First-principles data

| Crystal | Space group | System | Functional | Remark | Heat of formation [eV per atom] | experimental value |
|---|---|---|---|---|---|---|
| Hf2Zr2SiC2 | Cmcm | - | DFT (LDA) | doubtful: it includes the strain energy of another functional's geometry | -0.9 | - |
| C3Hf4 | R-3m | - | OFR2 | doubtful: it includes the strain energy of another functional's geometry | -1.0 | - |
| ordered Sn0.75Ge0.25C | P-43m | - | DFT (r2SCAN) | - | 0.6 | - |
| Mg2Si (magnesium silicide) | Fm-3m | - | hybrid DFT (HSE06) | doubtful: it includes the strain energy of another functional's geometry | -0.2 | formation enthalpy = -63.59 kJ/mol (cubic) |
| Ni2Ti13 | P-1 | - | DFT (r2SCAN) | - | -0.1 | - |
| Ga12SSb6Sn3Te2 | Fmm2 | - | hybrid DFT (HSE06) | - | -0.2 | - |
| CoPt2 | I4/mmm | - | DFT (PBEsol) | - | -0.1 | - |
| Ir2Ta3Zr3 | R32 | - | MS2 | doubtful: it includes the strain energy of another functional's geometry | -0.4 | - |
| RbAgBr3 | I4/m | - | DFT (PBEsol) | - | -1.0 | - |
| Ge2H6KRb | Pm | - | PET-OMat-S+D3(BJ) (machine-learned potential) | - | -0.2 | - |
| LiTl2GaF6 | P-3m1 | - | r2SCAN+SOC | doubtful: it includes the strain energy of another functional's geometry | -2.5 | - |
| KIO2F2 (potassium difluoroiodate) | Pca2_1 | - | r2SCAN+D4 | - | -1.6 | formation enthalpy = -876.5 kJ/mol, or -1.514 eV/atom (298 K, solution calorimetry) |
| Cs3Rb2CuBiSb | R3m | - | hybrid DFT (HSE06) | - | -0.4 | - |
| Al4CuPt | C2/m | - | PET-OMat-S (machine-learned potential) | - | -0.5 | - |
| NbTe4W | Cm | sheet, 1 ML | r2SCAN+D3(BJ) | - | -0.2 | - |
| Mo5Ta3 | Im-3m | - | DFT (r2SCAN) | - | -0.2 | - |